DFT results

Al₂GaScN₄ (Pm); optB88-vdW; volume: 11.8 A^3/atom
GaIrSrBa (R3m); PET-OMAD-S (machine-learned potential); volume: 34.4 A^3/atom
Ca8PdAu5Zn2 (Fmm2); DFT (r2SCAN); volume: 25.2 A^3/atom
W₅NbTa₃ (Imm2); hybrid DFT (HSE06); volume: 16.6 A^3/atom
AuCa₂O₂Cl (R3̄m); HISS; volume: 18.9 A^3/atom
Cd₆Mg₄Se₃STe₆ (C2); hybrid DFT (HSE06); volume: 31.6 A^3/atom
InNiLa (P6̄2m); PET-OMat-S (machine-learned potential); volume: 22.7 A^3/atom
AlPS₃Se (P1); DFT (r2SCAN); volume: 23.7 A^3/atom
Sc₆As₂SeS (Pm); DFT (PBEsol); volume: 20.3 A^3/atom
Zr3TiFe4H4 (Fmm2); PET-OMat-S (machine-learned potential); volume: 10.9 A^3/atom
CuPdSr₂As₂ (P6̄m2); MACE-MPA-0 (machine-learned potential); volume: 23.5 A^3/atom
PdNaKSe₂ (Cmc2₁); DFT (PBEsol); volume: 24.6 A^3/atom
Co6BSiGe (P-6); DFT (LDA); volume: 9.8 A^3/atom
PdLa₂Ge₂ (C2/m); DFT (PBEsol); volume: 23.7 A^3/atom
AuK₂Rb₂Br₂Cl (P2/m); DFT (PBEsol); volume: 36.8 A^3/atom
MgCd2ZnTe3S (Cm); SCAN+rVV10; volume: 29.7 A^3/atom
AuIrHf₄Si₄ (P4/m); DFT (r2SCAN); volume: 16.4 A^3/atom
MgCd2S3 (Cmc21); DFT (r2SCAN); volume: 24.4 A^3/atom
Sr2CdTeO6 (C2/m); DFT (r2SCAN); volume: 13.8 A^3/atom
CdMgSTe (R3m); r²SCAN+D3(BJ)-ATM; volume: 28.6 A^3/atom
HgZn4SSe4 (F222); PET-MAD-S 1.6 (machine-learned potential); volume: 23.3 A^3/atom
BaNd2CoO5 (Immm); DFT (r2SCAN); volume: 14.7 A^3/atom [experiment: volume 14.87 Å³/atom (diffraction)]
Sb4AsPTeS3 (Cm); rev-vdW-DF2; volume: 25.5 A^3/atom
AlInS₂ (C2); DFT (PBEsol); volume: 25.5 A^3/atom
FeCr₃ (R3̄m); DFT (r2SCAN); volume: 11.4 A^3/atom
Ni₂CuV₁₈P₃ (P3); DFT (r2SCAN); volume: 12.4 A^3/atom
GeSi₂ (I4₁/amd); hybrid DFT (HSE06); volume: 20.9 A^3/atom
AuZr₄Ge (P4/mcc); PET-OMat-S (machine-learned potential); volume: 20.8 A^3/atom
Au₂Ti (P4/nmm); DFT (r2SCAN); volume: 17.2 A^3/atom [experiment: Au2Ti (I4/mmm): volume 16.74 Å³/atom (diffraction)]
β′-Cu₄Ti; DFT (PBEsol); volume: 12.1 A^3/atom
NbZrSi₄ (F222); DFT (PBEsol); volume: 15.2 A^3/atom
rutile MgF₂ (P4₂/mnm); PET-MAD-S 1.6 (machine-learned potential); volume: 10.8 A^3/atom [experiment: volume 10.87 Å³/atom (diffraction)]